Relaxed structures from a DFT study of interstitial Ni in C (Fd-3m)

They can include metastable forms and reference structures, such as a clean host or a free molecule. Learned potentials proposed many of the starting structures, and made any amorphous part.

A periodic cell (C128Ni, charge +4), relaxed in r2SCAN with forces of up to 0.34 eV/Å left:
129
Lattice="7.1195 -7.1195 0 7.1195 0 7.1195 0 -7.1195 7.1195" pbc="T T T"
C 6.675 -5.784 1.35
C 3.1 -2.219 1.342
C 1.317 -0.448 1.33
C 4.891 -3.996 1.353
C 7.558 -8.454 2.227
C 5.789 -6.673 2.233
C 4.009 -4.893 2.235
C 2.224 -3.113 2.235
C 6.671 -7.565 3.117
C 4.892 -5.785 3.12
C 8.447 -5.788 3.12
C 3.109 -4.006 3.119
C 6.678 -4.01 3.119
C 4.904 -2.257 3.1
C 1.318 -2.231 3.115
C 3.013 -0.502 3.065
C 7.579 -10.22 4.013
C 9.321 -8.48 4.006
C 5.789 -8.448 4.007
C 4.01 -6.673 4.007
C 7.565 -6.673 4.008
C 2.231 -4.895 4.008
C 5.792 -4.895 4.007
C 4.01 -3.127 4.002
C 4.864 -0.607 4.814
C 6.676 -9.331 4.897
C 4.892 -7.562 4.895
C 8.448 -7.561 4.892
C 3.114 -5.784 4.896
C 6.672 -5.784 4.896
C 1.339 -3.997 4.899
C 4.894 -4.01 4.894
C 8.434 -3.98 4.913
C 3.097 -2.245 4.889
C 6.689 -2.241 4.899
C 10.056 -5.615 5.067
C 7.593 -11.992 5.809
C 5.802 -10.2 5.81
C 9.35 -10.238 5.787
C 11.114 -8.488 5.773
C 4.01 -8.446 5.787
C 7.576 -8.448 5.789
C 2.23 -6.671 5.785
C 5.792 -6.673 5.784
C 9.333 -6.676 5.799
C 4.011 -4.896 5.783
C 7.561 -4.889 5.79
C 5.79 -3.119 5.783
C 6.68 -11.112 6.69
C 4.89 -9.328 6.684
C 8.457 -9.342 6.675
C 3.107 -7.564 6.671
C 6.678 -7.561 6.669
C 10.238 -7.563 6.675
C 1.338 -5.784 6.682
C 4.893 -5.787 6.669
C 8.436 -5.766 6.698
C 3.114 -4.008 6.673
C 6.669 -4.003 6.676
C 4.891 -2.235 6.673
C 8.442 -2.211 6.684
C 6.689 -0.47 6.698
C 12.008 -5.772 6.784
C 10.184 -3.918 6.76
C 7.575 -13.786 7.579
C 5.798 -11.993 7.6
C 9.347 -12.012 7.561
C 4.01 -10.203 7.596
C 7.578 -10.228 7.572
C 11.129 -10.238 7.562
C 5.804 -8.457 7.554
C 9.357 -8.456 7.563
C 12.9 -8.462 7.573
C 2.223 -8.445 7.567
C 4.009 -6.679 7.551
C 7.578 -6.676 7.564
C 11.12 -6.681 7.594
C 5.791 -4.896 7.558
C 9.331 -4.881 7.597
C 7.562 -3.11 7.568
C 4.904 -7.583 8.419
C 3.094 -5.795 8.43
C 6.691 -5.782 8.434
C 4.891 -4.01 8.444
C 8.457 -11.126 8.458
C 6.682 -9.345 8.455
C 10.237 -9.347 8.454
C 8.461 -7.564 8.452
C 12.012 -7.571 8.467
C 10.223 -5.779 8.473
C 8.443 -3.994 8.468
C 6.667 -2.227 8.454
C 9.321 -13.794 9.32
C 11.113 -12.029 9.308
C 5.801 -10.244 9.343
C 9.356 -10.237 9.345
C 12.9 -10.227 9.336
C 4.035 -8.494 9.305
C 7.586 -8.46 9.338
C 11.127 -8.455 9.346
C 5.842 -6.702 9.281
C 9.35 -6.676 9.348
C 7.58 -4.894 9.34
C 7.574 -12.01 9.352
C 4.848 -5.895 10.051
C 10.237 -11.129 10.236
C 8.461 -9.348 10.234
C 12.011 -9.335 10.229
C 6.694 -7.576 10.222
C 10.234 -7.562 10.238
C 8.457 -5.781 10.234
C 6.69 -3.981 10.207
C 4.099 -7.002 10.791
C 9.331 -11.999 11.127
C 13.027 -11.894 11.139
C 7.575 -10.233 11.123
C 11.121 -10.207 11.121
C 5.836 -8.511 11.095
C 9.349 -8.45 11.124
C 7.583 -6.677 11.119
Ni 11.817 -12.984 11.901
C 12.013 -11.014 12.026
C 10.223 -9.328 12.019
C 8.456 -7.565 12.017
C 6.752 -5.769 12.028
C 9.33 -10.202 12.92
C 7.576 -8.456 12.907
C 13.006 -13.796 13.006
C 11.025 -11.887 13.047

A periodic cell (C128Ni, charge +2), relaxed in r2SCAN with forces of up to 0.51 eV/Å left:
129
Lattice="7.1195 -7.1195 0 7.1195 0 7.1195 0 -7.1195 7.1195" pbc="T T T"
C 6.652 -5.796 1.338
C 4.883 -4.015 1.343
C 3.094 -2.258 1.323
C 1.257 -0.491 1.283
C 7.527 -8.479 2.226
C 5.766 -6.685 2.231
C 3.994 -4.904 2.234
C 2.208 -3.136 2.229
C 2.967 -0.671 2.973
C 6.642 -7.583 3.12
C 4.88 -5.794 3.123
C 8.324 -5.791 3.129
C 3.105 -4.016 3.121
C 6.652 -4.007 3.127
C 1.293 -2.264 3.116
C 4.894 -2.25 3.122
C 7.554 -10.246 4.015
C 5.768 -8.464 4.016
C 9.3 -8.511 4.002
C 3.994 -6.684 4.012
C 7.518 -6.689 4.02
C 2.221 -4.905 4.013
C 5.765 -4.902 4.014
C 3.995 -3.129 4.012
C 6.665 -9.353 4.902
C 4.881 -7.573 4.904
C 8.432 -7.568 4.899
C 3.108 -5.795 4.903
C 6.642 -5.789 4.913
C 1.334 -4.013 4.901
C 4.879 -4.015 4.904
C 8.374 -3.949 4.944
C 3.106 -2.238 4.896
C 6.665 -2.234 4.906
C 4.966 -0.494 4.942
C 10.078 -5.637 5.126
C 7.574 -12.017 5.801
C 5.78 -10.241 5.795
C 9.338 -10.241 5.791
C 3.996 -8.464 5.794
C 7.553 -8.464 5.792
C 11.112 -8.455 5.787
C 2.219 -6.686 5.791
C 5.77 -6.686 5.795
C 9.301 -6.67 5.842
C 3.993 -4.904 5.793
C 7.526 -4.896 5.811
C 5.765 -3.122 5.794
C 6.67 -11.133 6.684
C 4.888 -9.355 6.683
C 8.45 -9.352 6.682
C 3.106 -7.582 6.675
C 6.665 -7.574 6.683
C 10.226 -7.564 6.688
C 1.327 -5.798 6.679
C 4.887 -5.796 6.677
C 8.412 -5.785 6.716
C 12.014 -5.793 6.697
C 3.105 -4.012 6.679
C 6.647 -4.008 6.692
C 10.211 -3.992 6.707
C 4.877 -2.231 6.682
C 8.434 -2.232 6.683
C 6.667 -0.455 6.683
C 7.534 -13.806 7.555
C 5.778 -12.021 7.577
C 9.332 -12.023 7.562
C 3.999 -10.244 7.572
C 7.561 -10.245 7.572
C 11.112 -10.241 7.57
C 2.206 -8.479 7.555
C 5.781 -8.468 7.57
C 9.339 -8.462 7.57
C 12.887 -8.463 7.571
C 4.005 -6.694 7.553
C 7.553 -6.685 7.575
C 11.117 -6.682 7.577
C 5.773 -4.907 7.572
C 9.329 -4.9 7.586
C 7.547 -3.124 7.577
C 3.108 -5.814 8.402
C 6.687 -5.794 8.449
C 8.45 -11.136 8.467
C 6.671 -9.358 8.462
C 10.226 -9.35 8.46
C 4.895 -7.575 8.457
C 8.453 -7.573 8.46
C 11.999 -7.575 8.464
C 10.226 -5.793 8.465
C 4.889 -4.01 8.456
C 8.438 -4.016 8.465
C 6.645 -2.242 8.461
C 9.269 -13.901 9.207
C 7.533 -12.016 9.346
C 11.142 -12.014 9.339
C 4.016 -8.501 9.334
C 7.574 -8.471 9.346
C 5.849 -6.699 9.317
C 5.777 -10.249 9.35
C 9.334 -10.232 9.352
C 12.891 -10.246 9.356
C 11.113 -8.464 9.354
C 9.341 -6.685 9.352
C 7.564 -4.903 9.354
C 8.445 -9.351 10.244
C 12.007 -9.349 10.245
C 6.703 -7.587 10.234
C 10.226 -7.574 10.243
C 5.068 -5.787 10.23
C 8.455 -5.794 10.241
C 6.685 -4.001 10.244
C 10.227 -11.075 10.261
Ni 10.18 -13.254 10.595
C 12.965 -11.992 11.147
C 7.534 -10.226 11.137
C 11.123 -10.226 11.142
C 5.822 -8.495 11.119
C 9.339 -8.464 11.133
C 4.446 -6.716 11.146
C 7.576 -6.685 11.133
C 9.259 -11.877 11.229
C 12.012 -11.13 12.023
C 10.226 -9.346 12.03
C 8.453 -7.575 12.022
C 6.703 -5.786 12.035
C 12.941 -13.791 12.94
C 11.133 -12.006 12.949
C 9.325 -10.223 12.929
C 7.557 -8.462 12.91

A periodic cell (C128Ni), relaxed in r2SCAN with forces of up to 0.36 eV/Å left:
129
Lattice="7.1195 -7.1195 0 7.1195 0 7.1195 0 -7.1195 7.1195" pbc="T T T"
C 6.667 -5.78 1.315
C 4.891 -4.009 1.328
C 3.11 -2.23 1.332
C 1.333 -0.455 1.327
C 7.542 -8.466 2.197
C 5.758 -6.646 2.166
C 3.994 -4.892 2.217
C 2.214 -3.115 2.227
C 6.595 -7.568 2.961
C 4.882 -5.779 3.102
C 8.48 -5.762 3.085
C 3.109 -4.008 3.112
C 6.672 -4.007 3.107
C 1.32 -2.227 3.124
C 4.893 -2.235 3.112
C 3.121 -0.455 3.108
C 5.519 -8.394 3.771
C 7.582 -10.282 4.021
C 9.363 -8.466 4.002
C 3.947 -6.648 3.985
C 7.637 -6.55 3.97
C 2.221 -4.904 4.005
C 5.775 -4.882 3.994
C 4.001 -3.122 4.004
Ni 6.714 -7.823 4.775
C 4.763 -7.556 4.833
C 8.569 -7.557 4.902
C 3.096 -5.78 4.886
C 10.245 -5.785 4.894
C 6.685 -5.707 4.892
C 1.355 -4.038 4.897
C 4.889 -4.008 4.89
C 8.46 -4.004 4.892
C 3.124 -2.241 4.897
C 6.671 -2.233 4.891
C 4.893 -0.455 4.892
C 6.787 -9.54 5.026
C 7.566 -12.035 5.787
C 5.786 -10.282 5.805
C 9.368 -10.267 5.796
C 3.981 -8.465 5.768
C 11.126 -8.465 5.785
C 2.217 -6.684 5.78
C 9.372 -6.674 5.798
C 5.745 -6.619 5.813
C 3.999 -4.904 5.781
C 7.569 -4.877 5.792
C 5.781 -3.122 5.781
C 7.666 -8.596 5.961
C 6.676 -11.159 6.695
C 4.899 -9.35 6.664
C 8.526 -9.407 6.748
C 3.108 -7.576 6.669
C 10.243 -7.575 6.681
C 1.334 -5.801 6.674
C 4.882 -5.784 6.681
C 8.455 -5.792 6.676
C 12.013 -5.791 6.669
C 3.128 -4.026 6.673
C 6.674 -4.006 6.677
C 10.234 -4.01 6.67
C 4.895 -2.237 6.671
C 8.451 -2.232 6.67
C 6.67 -0.454 6.669
C 6.69 -7.596 6.768
C 7.559 -13.804 7.559
C 5.784 -12.024 7.562
C 9.346 -12.031 7.564
C 7.575 -10.27 7.593
C 4 -10.236 7.557
C 11.126 -10.25 7.563
C 2.219 -8.462 7.56
C 5.777 -8.472 7.585
C 9.365 -8.476 7.587
C 12.896 -8.463 7.554
C 3.999 -6.687 7.562
C 7.569 -6.682 7.585
C 11.117 -6.681 7.553
C 5.781 -4.904 7.565
C 9.339 -4.897 7.563
C 7.557 -3.122 7.56
C 10.23 -9.357 8.45
C 11.993 -7.568 8.426
C 3.118 -5.802 8.45
C 10.228 -5.79 8.448
C 4.9 -4.023 8.449
C 6.666 -2.243 8.44
C 8.455 -11.145 8.462
C 6.677 -9.363 8.466
C 4.888 -7.578 8.458
C 8.459 -7.576 8.461
C 6.675 -5.791 8.46
C 8.449 -4.008 8.454
C 9.347 -13.803 9.334
C 7.564 -12.017 9.334
C 11.123 -12.028 9.341
C 12.894 -10.257 9.333
C 5.781 -10.244 9.342
C 9.341 -10.248 9.345
C 4.001 -8.462 9.343
C 7.562 -8.465 9.348
C 11.086 -8.473 9.308
C 5.781 -6.686 9.344
C 9.332 -6.681 9.338
C 7.558 -4.901 9.345
C 10.234 -11.137 10.235
C 8.451 -9.355 10.234
C 11.951 -9.396 10.176
C 6.672 -7.574 10.234
C 10.209 -7.569 10.216
C 4.896 -5.796 10.232
C 8.45 -5.791 10.232
C 6.673 -4.018 10.237
C 11.125 -13.802 11.12
C 9.355 -12.01 11.116
C 12.901 -12.027 11.123
C 11.109 -10.257 11.114
C 7.561 -10.241 11.121
C 5.78 -8.463 11.121
C 9.333 -8.463 11.119
C 7.559 -6.683 11.121
C 12.014 -11.138 12.012
C 10.223 -9.36 12.005
C 8.448 -7.573 12.01
C 6.673 -5.797 12.013
C 12.899 -13.804 12.9
C 11.125 -12.019 12.898
C 9.341 -10.24 12.9
C 7.558 -8.463 12.9

A periodic cell (C128Ni), relaxed in r2SCAN with forces of up to 0.23 eV/Å left:
129
Lattice="7.1195 -7.1195 0 7.1195 0 7.1195 0 -7.1195 7.1195" pbc="T T T"
C 4.893 -3.988 1.339
C 3.108 -2.225 1.322
C 1.335 -0.441 1.333
C 6.696 -5.771 1.356
C 7.553 -8.452 2.221
C 5.786 -6.67 2.23
C 4.001 -4.888 2.221
C 2.213 -3.112 2.221
C 3.056 -0.478 3.047
C 6.67 -7.558 3.113
C 4.893 -5.779 3.11
C 8.437 -5.773 3.095
C 3.109 -4.004 3.106
C 6.67 -3.998 3.105
C 1.317 -2.226 3.111
C 4.896 -2.248 3.08
C 7.551 -10.231 4.002
C 9.318 -8.456 3.992
C 5.775 -8.445 3.997
C 3.998 -6.666 3.998
C 7.554 -6.664 3.997
C 2.221 -4.888 3.999
C 5.777 -4.888 3.996
C 3.995 -3.121 3.989
C 4.815 -0.647 4.715
C 6.665 -9.335 4.887
C 4.889 -7.556 4.886
C 8.442 -7.548 4.886
C 3.112 -5.778 4.888
C 6.665 -5.775 4.886
C 1.341 -3.99 4.891
C 4.889 -4.002 4.883
C 8.418 -3.971 4.878
C 3.087 -2.245 4.879
C 6.681 -2.23 4.882
C 10.018 -5.604 4.963
C 11.096 -8.495 5.74
C 7.596 -11.98 5.785
C 5.765 -10.216 5.778
C 9.334 -10.231 5.772
C 3.994 -8.442 5.776
C 7.555 -8.443 5.775
C 2.223 -6.667 5.78
C 5.776 -6.666 5.775
C 9.288 -6.631 5.798
C 3.999 -4.888 5.775
C 7.544 -4.88 5.779
C 5.777 -3.112 5.773
C 10.245 -7.541 6.649
C 6.675 -11.105 6.67
C 4.885 -9.332 6.667
C 8.455 -9.329 6.661
C 3.11 -7.557 6.666
C 6.668 -7.556 6.664
C 1.348 -5.774 6.676
C 4.889 -5.779 6.664
C 8.421 -5.772 6.689
C 3.112 -3.998 6.664
C 6.664 -3.997 6.666
C 10.189 -3.938 6.721
C 4.891 -2.224 6.657
C 8.443 -2.213 6.668
C 6.73 -0.493 6.706
C 12.183 -5.856 6.878
C 5.777 -8.45 7.548
C 9.347 -8.436 7.546
C 7.59 -13.797 7.586
C 5.808 -11.971 7.609
C 9.344 -12.006 7.558
C 3.993 -10.213 7.573
C 7.561 -10.215 7.552
C 11.119 -10.228 7.551
C 12.902 -8.465 7.567
C 2.217 -8.449 7.557
C 3.998 -6.671 7.551
C 7.552 -6.663 7.56
C 11.154 -6.688 7.603
C 5.777 -4.889 7.553
C 9.328 -4.884 7.575
C 7.553 -3.112 7.561
C 8.452 -11.112 8.442
C 6.673 -9.333 8.443
C 10.234 -9.333 8.437
C 4.893 -7.568 8.428
C 8.457 -7.552 8.441
C 3.107 -5.783 8.439
C 6.678 -5.782 8.436
C 4.888 -4.003 8.442
C 12.015 -7.581 8.474
C 10.239 -5.778 8.453
C 8.442 -4.002 8.459
C 6.666 -2.231 8.454
C 9.321 -13.792 9.323
C 7.564 -12.005 9.342
C 11.114 -12.019 9.323
C 5.779 -10.234 9.329
C 9.34 -10.222 9.325
C 12.891 -10.234 9.34
C 3.988 -8.477 9.304
C 11.121 -8.451 9.34
C 7.568 -8.443 9.331
C 5.806 -6.678 9.296
C 9.342 -6.666 9.337
C 7.554 -4.892 9.343
C 4.911 -5.825 10.141
C 10.224 -11.112 10.212
C 8.452 -9.334 10.221
C 12.004 -9.327 10.217
C 6.682 -7.562 10.222
C 10.231 -7.555 10.226
C 8.453 -5.779 10.23
C 6.664 -4.003 10.23
C 4.06 -6.872 10.877
C 9.283 -11.976 11.079
C 12.894 -12.011 11.117
C 7.551 -10.221 11.114
C 11.106 -10.188 11.086
C 5.814 -8.502 11.086
C 9.336 -8.441 11.115
C 7.571 -6.67 11.128
C 11.96 -11.037 11.983
C 10.218 -9.32 12.002
C 8.456 -7.56 12.01
C 6.752 -5.757 12.052
Ni 11.695 -13.206 12.314
C 10.907 -11.766 12.833
C 9.307 -10.196 12.904
C 7.571 -8.464 12.901
C 13.134 -13.729 13.101

A periodic cell (C128Ni, charge +2), relaxed in HSE06 with forces of up to 0.15 eV/Å left:
129
Lattice="7.1195 -7.1195 0 7.1195 0 7.1195 0 -7.1195 7.1195" pbc="T T T"
C 6.651 -5.797 1.339
C 4.884 -4.015 1.345
C 3.092 -2.258 1.322
C 1.259 -0.492 1.284
C 7.526 -8.479 2.226
C 5.762 -6.685 2.232
C 3.992 -4.904 2.234
C 2.207 -3.135 2.231
C 2.962 -0.676 2.961
C 6.643 -7.582 3.119
C 4.879 -5.794 3.123
C 8.328 -5.79 3.125
C 3.106 -4.016 3.121
C 6.652 -4.009 3.126
C 1.292 -2.265 3.116
C 4.896 -2.25 3.123
C 7.552 -10.247 4.016
C 5.767 -8.465 4.015
C 9.298 -8.512 3.998
C 3.992 -6.684 4.013
C 7.516 -6.689 4.018
C 2.22 -4.903 4.013
C 5.763 -4.902 4.013
C 3.995 -3.128 4.011
C 6.664 -9.353 4.901
C 4.881 -7.574 4.903
C 8.432 -7.567 4.896
C 3.108 -5.793 4.903
C 6.642 -5.79 4.911
C 1.335 -4.012 4.903
C 4.881 -4.014 4.904
C 8.374 -3.952 4.944
C 3.107 -2.237 4.893
C 6.669 -2.236 4.906
C 4.977 -0.499 4.948
C 10.072 -5.627 5.131
C 7.574 -12.017 5.801
C 5.78 -10.24 5.796
C 9.338 -10.24 5.792
C 3.995 -8.464 5.793
C 7.552 -8.463 5.791
C 11.111 -8.457 5.786
C 2.219 -6.684 5.791
C 5.767 -6.685 5.794
C 9.296 -6.669 5.843
C 3.993 -4.904 5.792
C 7.523 -4.898 5.81
C 5.766 -3.122 5.793
C 6.671 -11.134 6.684
C 4.887 -9.354 6.683
C 8.449 -9.351 6.68
C 3.107 -7.579 6.675
C 6.665 -7.573 6.681
C 10.226 -7.564 6.687
C 1.33 -5.796 6.681
C 4.886 -5.795 6.678
C 8.41 -5.786 6.715
C 12.012 -5.793 6.698
C 3.107 -4.012 6.679
C 6.647 -4.01 6.692
C 10.211 -3.991 6.709
C 4.879 -2.232 6.681
C 8.436 -2.233 6.683
C 6.67 -0.456 6.686
C 7.536 -13.804 7.557
C 5.775 -12.021 7.577
C 9.333 -12.022 7.563
C 3.999 -10.243 7.573
C 7.559 -10.243 7.571
C 11.111 -10.242 7.571
C 2.206 -8.477 7.554
C 5.781 -8.468 7.569
C 9.338 -8.462 7.57
C 12.885 -8.463 7.571
C 4.004 -6.693 7.556
C 7.552 -6.686 7.576
C 11.114 -6.682 7.578
C 5.772 -4.907 7.573
C 9.325 -4.901 7.585
C 7.545 -3.126 7.575
C 3.111 -5.811 8.409
C 6.688 -5.794 8.449
C 8.449 -11.136 8.465
C 6.672 -9.356 8.462
C 10.227 -9.35 8.46
C 4.897 -7.575 8.457
C 8.455 -7.573 8.46
C 11.999 -7.575 8.464
C 10.225 -5.792 8.466
C 4.891 -4.01 8.458
C 8.441 -4.015 8.465
C 6.648 -2.242 8.459
C 9.267 -13.893 9.215
C 7.53 -12.015 9.343
C 11.141 -12.015 9.342
C 5.777 -10.248 9.349
C 4.018 -8.504 9.329
C 7.574 -8.471 9.345
C 5.849 -6.7 9.318
C 9.333 -10.234 9.351
C 12.891 -10.244 9.356
C 11.111 -8.463 9.354
C 9.339 -6.684 9.353
C 7.564 -4.904 9.353
C 8.449 -9.351 10.244
C 12.006 -9.349 10.243
C 6.706 -7.586 10.233
C 10.227 -7.573 10.243
C 5.068 -5.782 10.227
C 8.456 -5.793 10.243
C 6.687 -4.001 10.242
C 10.229 -11.081 10.258
Ni 10.174 -13.284 10.624
C 12.966 -11.992 11.148
C 7.535 -10.226 11.133
C 11.122 -10.228 11.141
C 5.826 -8.494 11.116
C 9.338 -8.462 11.133
C 4.46 -6.716 11.15
C 7.576 -6.684 11.134
C 9.257 -11.885 11.22
C 12.014 -11.129 12.023
C 10.226 -9.346 12.029
C 8.455 -7.574 12.023
C 6.705 -5.785 12.035
C 12.943 -13.788 12.942
C 9.324 -10.224 12.926
C 7.557 -8.461 12.911
C 11.133 -12.001 12.952

A periodic cell (C128Ni, charge +1, net moment 1 μB), relaxed in HSE06 with forces of up to 0.26 eV/Å left:
129
Lattice="7.1195 -7.1195 0 7.1195 0 7.1195 0 -7.1195 7.1195" pbc="T T T"
C 6.685 -5.784 1.349
C 4.896 -3.998 1.348
C 3.114 -2.222 1.338
C 1.334 -0.441 1.337
C 7.563 -8.452 2.229
C 5.786 -6.674 2.232
C 4.003 -4.894 2.233
C 2.221 -3.112 2.233
C 6.676 -7.562 3.118
C 4.897 -5.784 3.119
C 8.455 -5.785 3.12
C 3.115 -4.006 3.118
C 6.681 -4.009 3.117
C 4.906 -2.252 3.098
C 1.332 -2.225 3.121
C 3.076 -0.502 3.052
C 7.568 -10.228 4.006
C 9.337 -8.463 4.004
C 5.785 -8.449 4.006
C 4.006 -6.672 4.006
C 7.564 -6.672 4.007
C 2.226 -4.895 4.005
C 5.786 -4.896 4.006
C 4.006 -3.124 4.002
C 6.681 -9.335 4.895
C 4.896 -7.561 4.895
C 8.455 -7.556 4.895
C 3.116 -5.784 4.895
C 6.676 -5.782 4.896
C 1.34 -4.003 4.895
C 4.898 -4.008 4.894
C 8.434 -3.979 4.902
C 3.11 -2.239 4.891
C 6.693 -2.244 4.893
C 4.925 -0.601 4.854
C 10.042 -5.622 5.052
C 7.579 -12.007 5.792
C 5.789 -10.211 5.793
C 9.344 -10.238 5.782
C 7.569 -8.45 5.781
C 11.119 -8.485 5.777
C 4.003 -8.447 5.785
C 2.227 -6.674 5.784
C 5.786 -6.673 5.782
C 9.309 -6.659 5.815
C 4.006 -4.896 5.782
C 7.555 -4.888 5.791
C 5.786 -3.12 5.784
C 6.677 -11.122 6.676
C 4.895 -9.333 6.679
C 8.46 -9.343 6.671
C 3.115 -7.562 6.673
C 6.681 -7.562 6.669
C 10.24 -7.556 6.672
C 1.342 -5.785 6.678
C 4.898 -5.785 6.67
C 8.433 -5.777 6.701
C 3.117 -4.007 6.671
C 6.672 -4.001 6.677
C 4.896 -2.234 6.677
C 8.447 -2.212 6.681
C 6.711 -0.474 6.706
C 12.02 -5.778 6.791
C 10.182 -3.915 6.759
C 7.575 -13.795 7.577
C 5.795 -12.003 7.595
C 9.345 -12.015 7.561
C 3.999 -10.204 7.595
C 7.57 -10.233 7.563
C 11.126 -10.237 7.561
C 5.793 -8.458 7.552
C 9.351 -8.454 7.561
C 12.904 -8.462 7.574
C 2.222 -8.448 7.567
C 4.007 -6.677 7.554
C 7.566 -6.673 7.564
C 11.119 -6.678 7.593
C 5.786 -4.894 7.558
C 9.324 -4.879 7.595
C 7.559 -3.11 7.57
C 4.907 -7.578 8.426
C 8.464 -7.563 8.45
C 3.112 -5.788 8.44
C 6.695 -5.786 8.433
C 4.896 -4.003 8.445
C 8.46 -11.126 8.454
C 6.682 -9.347 8.45
C 10.241 -9.345 8.453
C 12.016 -7.569 8.466
C 10.229 -5.78 8.47
C 8.447 -3.998 8.469
C 6.672 -2.224 8.46
C 9.335 -13.795 9.331
C 7.571 -12.016 9.349
C 11.122 -12.021 9.315
C 5.792 -10.245 9.34
C 9.351 -10.237 9.342
C 12.901 -10.229 9.34
C 4.009 -8.487 9.31
C 7.581 -8.461 9.335
C 11.125 -8.453 9.346
C 5.83 -6.692 9.281
C 9.345 -6.673 9.348
C 7.569 -4.893 9.341
C 4.928 -5.823 10.089
C 10.241 -11.127 10.239
C 8.464 -9.348 10.233
C 12.014 -9.334 10.23
C 6.696 -7.576 10.218
C 10.237 -7.562 10.236
C 8.461 -5.784 10.232
C 6.694 -3.986 10.216
C 4.112 -6.922 10.832
C 9.312 -11.987 11.131
C 12.959 -11.972 11.076
C 7.566 -10.234 11.124
C 11.115 -10.207 11.118
C 5.828 -8.513 11.098
C 9.345 -8.451 11.124
C 7.582 -6.683 11.115
Ni 11.738 -13.025 12.019
C 12 -11.029 12.019
C 10.227 -9.329 12.017
C 8.461 -7.567 12.014
C 6.741 -5.787 12.014
C 9.321 -10.201 12.919
C 7.574 -8.462 12.907
C 13.007 -13.853 12.973
C 11.003 -11.841 13.033

A periodic cell (C128Ni), relaxed in HSE06 with forces of up to 0.13 eV/Å left:
129
Lattice="7.1195 -7.1195 0 7.1195 0 7.1195 0 -7.1195 7.1195" pbc="T T T"
C 3.115 -2.235 1.329
C 1.33 -0.46 1.348
C 6.664 -5.803 1.358
C 4.878 -4.015 1.351
C 7.56 -8.448 2.219
C 5.774 -6.682 2.24
C 3.999 -4.896 2.227
C 2.223 -3.115 2.214
C 6.672 -7.566 3.121
C 4.886 -5.789 3.124
C 8.446 -5.791 3.122
C 3.135 -4.003 3.097
C 6.667 -4.011 3.124
C 1.367 -2.171 3.07
C 4.893 -2.229 3.122
C 3.116 -0.443 3.119
C 5.787 -8.449 4.012
C 9.365 -8.428 4
C 3.994 -6.675 4.014
C 7.558 -6.676 4.013
C 2.265 -4.859 3.99
C 5.775 -4.9 4.013
C 4.007 -3.112 4.009
C 7.759 -10.012 4.075
Ni 7.01 -11.478 4.56
C 1.54 -3.827 4.824
C 6.715 -9.274 4.925
C 4.89 -7.567 4.899
C 8.458 -7.555 4.904
C 3.112 -5.779 4.902
C 6.666 -5.789 4.902
C 10.222 -5.791 4.895
C 4.89 -4.008 4.901
C 8.444 -4.011 4.902
C 3.137 -2.202 4.909
C 6.667 -2.235 4.905
C 4.876 -0.461 4.907
C 5.782 -10.247 5.786
C 9.39 -10.205 5.83
C 4.003 -8.466 5.786
C 11.122 -8.453 5.793
C 7.566 -8.423 5.819
C 2.233 -6.69 5.798
C 5.776 -6.68 5.792
C 9.338 -6.672 5.791
C 3.997 -4.896 5.792
C 7.554 -4.901 5.79
C 5.775 -3.121 5.792
C 7.487 -12.232 6.027
C 4.894 -9.358 6.674
C 8.451 -9.345 6.695
C 3.121 -7.578 6.677
C 6.671 -7.562 6.69
C 10.224 -7.567 6.684
C 1.38 -5.832 6.742
C 4.886 -5.79 6.675
C 8.445 -5.79 6.681
C 11.993 -5.796 6.686
C 3.117 -4.005 6.693
C 6.665 -4.012 6.678
C 10.224 -4.012 6.677
C 4.886 -2.23 6.683
C 8.447 -2.238 6.683
C 6.658 -0.483 6.71
C 6.644 -11.18 6.76
C 7.566 -13.831 7.605
C 5.747 -12.031 7.609
C 9.349 -12.025 7.584
C 7.556 -10.252 7.584
C 4 -10.244 7.564
C 11.107 -10.239 7.565
C 2.221 -8.464 7.567
C 5.78 -8.469 7.566
C 9.332 -8.454 7.582
C 12.893 -8.468 7.58
C 4 -6.686 7.567
C 7.551 -6.685 7.567
C 11.103 -6.677 7.577
C 5.766 -4.902 7.559
C 9.33 -4.899 7.569
C 7.55 -3.12 7.569
C 6.659 -5.815 8.433
C 4.86 -4.002 8.431
C 8.449 -11.136 8.467
C 6.668 -9.355 8.465
C 10.223 -9.345 8.464
C 4.892 -7.584 8.453
C 8.442 -7.566 8.47
C 12.002 -7.567 8.464
C 3.102 -5.793 8.452
C 10.218 -5.786 8.466
C 8.436 -4.012 8.454
C 6.662 -2.22 8.452
C 9.336 -13.801 9.35
C 11.082 -12.029 9.321
C 9.327 -10.238 9.349
C 12.861 -10.199 9.297
C 3.999 -8.464 9.346
C 5.77 -6.698 9.342
C 7.513 -4.922 9.3
C 7.553 -12.023 9.357
C 5.774 -10.242 9.354
C 7.552 -8.461 9.357
C 11.108 -8.448 9.355
C 9.323 -6.669 9.361
C 6.486 -4.083 10.032
C 10.21 -11.126 10.229
C 8.444 -9.35 10.243
C 12.001 -9.335 10.236
C 10.22 -7.561 10.245
C 4.828 -5.84 10.199
C 6.667 -7.576 10.253
C 8.428 -5.774 10.258
C 12.661 -11.949 10.922
C 11.104 -13.812 11.125
C 9.329 -12.018 11.128
C 7.554 -10.241 11.133
C 11.076 -10.211 11.12
C 5.774 -8.463 11.136
C 9.339 -8.465 11.135
C 7.577 -6.732 11.175
C 11.93 -11.105 11.971
C 10.217 -9.341 12.016
C 8.471 -7.6 12.029
C 6.745 -6.006 12.21
C 12.856 -13.856 12.946
C 11.104 -12.02 12.898
C 9.333 -10.24 12.909
C 7.557 -8.474 12.921
